Compound & Symmetry & System & Method & Remark & Result & lab value \\
\hline
LaCuN & P4$_2$/mmc & - & MACE-MPA-0 (machine-learned potential) & without LO-TO splitting & highest zone-center phonon frequency 537 cm-1 & - \\
BiNbO$_4$ & C2/c & +1% biaxial strain parallel to (001) & GGA-PBEsol & - & lowest optical phonon at the zone centre (negative if imaginary) 70.93 cm⁻¹ & - \\
N$_4$S$_5$ & P2$_1$ & - & r2SCAN+D3(BJ) & - & formation energy 0.6 eV/atom & - \\
ZrNi$_4$Ag & F$\bar{4}$3m & +1.2% biaxial strain parallel to (001) & r²SCAN & - & volume 13 Å³/atom & - \\
AuAgBi$_4$ & P4/mmm & - & vdW-DF-cx & - & lowest optical phonon at the zone centre (negative if imaginary) 45.56 cm⁻¹ & - \\
MgAgAl4 & C2/m & +0.8% biaxial strain in the (001) plane & r²SCAN & - & lowest optical phonon at the zone centre (negative if imaginary) 82.78 cm⁻¹ & - \\
Mo$_2$Rh & Cmme & - & HISS & - & calculated band gap 0.0 eV & - \\
Cs2MnI5Br & I4mm & - & MS-PBEl & - & largest spin moment on one atom 3.385 μB & - \\
LaPtNiZn & R3m & - & GGA-PBEsol & - & phonon-limited resistivity at 300 K 22 μΩ cm & - \\
LuInV$_2$O$_8$ & I$\bar{4}$ & - & r2SCAN-L & - & volume 11 Å³/atom & - \\
Ti$_2$As & P4/nmm & - & r2SCAN+rVV10 & - & formation energy -1.0 eV/atom & - \\
AuSn & P2/m & - & PET-MAD-S 1.6 (machine-learned potential) & - & volume 22 Å³/atom & AuSn (P63/mmc): volume = 22.35 Å³/atom (diffraction) \\
AlInGaBSbAs$_3$ & Pm & - & GGA-PBEsol & - & highest zone-centre vibration of the computed cell 537.1 cm⁻¹; energy of mixing from AlInGaBAs4 and AlInGaBSb4 in the Pm structure -8.734 meV/atom & - \\
Cs2NaInCl4 & P2/m & - & GGA-PBEsol & - & bulk modulus 18 GPa & - \\
Mg$_2$VTaN$_4$ & P2/m & - & vdW-DF-cx & - & net magnetic moment 0.2 μB/atom & - \\
ZnBi2SnO6 & R3 & - & GGA-PBEsol & - & lowest optical phonon at the zone centre (negative if imaginary) 84.15 cm⁻¹; mean electronic relative permittivity 6.103; long-wavelength refractive index (mean over directions) 2.470; birefringence (extraordinary less ordinary index) -0.095 & - \\
PdAuIn4 & P4/mmm & - & HSE & - & lowest optical phonon at the zone centre (negative if imaginary) 69.05 cm⁻¹ & - \\
RuAl$_5$ & P$\bar{6}$2m & - & MACE-MPA-0 (machine-learned potential) & - & shear modulus (Hill average) 57.43 GPa; Young's modulus (Hill average) 150.3 GPa; elastic constant C11 238.4 GPa; elastic constant C12 91.18 GPa; elastic constant C13 84.15 GPa; elastic constant C33 191.5 GPa & - \\
Ge$_8$SiC & Imm2 & -3.6% biaxial strain parallel to (001) & PET-OMAD-S (machine-learned potential) & - & lowest optical phonon at the zone centre (negative if imaginary) 52.90 cm⁻¹ & - \\
NbRuSi & P-6m2 & +2% biaxial strain in the (10-10) plane & rev-vdW-DF2 & - & calculated band gap 0.0 eV & unstrained NbRuSi (TiFeSi type, oI36, Ima2): band gap = 0 eV (a metal, no gap) \\
BaY2O4 & Fd-3m & - & LDA & - & mean electronic relative permittivity 3.974; long-wavelength refractive index (mean over directions) 1.994; birefringence (extraordinary less ordinary index) 0.000 & - \\
ordered Hf$_{0.5}$Zr$_{0.5}$O$_2$ & P2$_1$/m & - & r²SCAN & - & bulk modulus 172 GPa & - \\
La$_2$CoRhSi$_6$ & Amm2 & - & LDA & doubtful: it includes the strain energy of another functional's geometry & formation energy -0.8 eV/atom & - \\
W$_2$IrAg & Pmmm & - & r²SCAN & - & phonon-limited resistivity at 300 K 19 μΩ cm & - \\